formula	symmetry	case	method	remark	result	observed
tetragonal LaInTe	P4/nmm, #129	-	DFT-PBEsol	-	shear modulus 24 GPa; E-modulus 62 GPa	-
trigonal Li$_2$VO$_2$F	P$\bar{3}$m1, #164	temperature: 300	Boltzmann equation in the hybrid HSE06	without scattering by spins	HSE06-BTE ⟨κ$_l$⟩ at 300 K 6.32 W m-1 K-1; lattice thermal conductivity along the least conductive direction at 300 K (BTE, HSE06) 3.07 W m-1 K-1; max/min LTC anisotropy at 300 K (DFT-HSE06 + BTE) 2.65	-
ZrTi2Nb2In	P4mm	-	DFT (r2SCAN)	-	atomic volume 19 Å³/atom	-
GaAlTiO5	Amm2	-	DFT (r2SCAN)	-	shear modulus 88 GPa; E-modulus 229 GPa	-
rhombohedral Hf$_2$ONCl$_2$	R3m, #160	-	DFT (r2SCAN)	-	variation of reflectance R with polarisation at 633 nm 50 points; average interband ε$_2$ from 800 to 2500 nm 2.8; spectrally averaged (700–1350 nm) volume-normalised absorption of a small nanosphere in water 11.2 μm² per μm³; spectrally averaged (400–700 nm) volume-normalised absorption of a small nanosphere in water 11.0 μm² per μm³	-
orthorhombic Sc$_2$PdSi$_3$	Pmmn, #59	-	DFT (r2SCAN)	-	shear modulus 62 GPa; E-modulus 160 GPa	-
orthorhombic Hf$_4$TaNbAl$_2$	Amm2, #38	-	DFT (r2SCAN)	-	enthalpy of formation -0.2 eV/atom	-
tetragonal AgZnIn$_4$	P4/nbm, #125	(100)-oriented surface	DFT (r2SCAN)	-	work function Φ 4.2 eV	-
sulvanite Cu$_3$VS$_4$	P$\bar{4}$3m, #215	-	at 0 K, r2SCAN	-	maximum clamped Pockels coefficient r^S 0.17 pm/V; clamped Pockels figure of merit n³r maximised over direction 3.0 pm/V; highest ratio of constant-strain n³r to relative permittivity along the field 0.42 pm/V	-
orthorhombic Sc$_3$BiSb$_2$	Immm, #71	-	DFT (r2SCAN)	-	atomic volume 26 Å³/atom	-
hexagonal BaAg$_4$Al	P$\bar{6}$m2, #187	-	DFT (r2SCAN)	-	enthalpy of formation -0.2 eV/atom	-
orthorhombic TiNiP	Pnma, #62	(112)-oriented surface, NM calculation	DFT (r2SCAN)	-	surface energy σ 1.9 J/m^2	-
orthorhombic Hf$_3$AlN	Cmcm, #63	-	DFT (r2SCAN)	-	net magnetic moment μ 0.0 μB/atom	-
orthorhombic AuGa	Pnma, #62	(110)-oriented surface	r2SCAN+rVV10	-	surface energy σ 1.1 J/m^2	-
TbCu2Ge2	I4/mmm	-	DFT (r2SCAN)	4f moments left out	net magnetic moment μ 0.0 μB/atom	-
tetragonal Ga$_4$SnSb$_2$Se	I$\bar{4}$2m, #121	-	r2SCAN+rVV10	-	shear modulus 31 GPa; E-modulus 79 GPa	-
orthorhombic Rb$_2$Zn$_3$Te$_4$	Ibam, #72	-	r2SCAN with the gap of HSE06, with independent particles	-	thin-film extinction coefficient (k) at λ = 248 nm 1.69; real part of the film's complex refractive index at 248 nm 2.79	-
BaCdTi2O6	Fm-3m	-	hybrid DFT (HSE06)	-	calculated minimum vertical gap between the valence and conduction bands 1.91 eV; calculated fundamental gap including spin–orbit effects 1.87 eV; mass per unit volume 6.14 g cm⁻³; energy relative to competing phases 128 meV/atom	-
orthorhombic SrYTi$_2$O$_6$	Pmn2$_1$, #31	-	DFT (r2SCAN)	-	calculated bandgap energy 0.0 eV	-
FeMoO3	C2/m	-	r2SCAN+U	-	bulk modulus K 159 GPa	-
tetragonal MgZn$_4$O$_5$	I$\bar{4}$, #82	-	TASK	-	calculated energy difference ΔE$_g$ between the smallest direct and fundamental band gaps in TASK 0.00 eV	-
rhombohedral Sr$_4$O$_3$	R$\bar{3}$m, #166	-	r2SCAN+rVV10	-	mass per unit volume 4.51 g cm⁻³; energy relative to competing phases 71 meV/atom; cohesive energy per atom 4.87 eV/atom; density of states at the Fermi energy 0.19 per eV per atom	-
cubic Na$_3$P	P2$_1$3, #198	-	DFT (r2SCAN)	-	atomic volume 21 Å³/atom	Na3P (P63/mmc): volume 23.32 Å³/atom (165 K, diffraction)
rhombohedral Lu$_2$GeI$_2$	R$\bar{3}$m, #166	-	r2SCAN+D4	-	bulk modulus K 26 GPa	-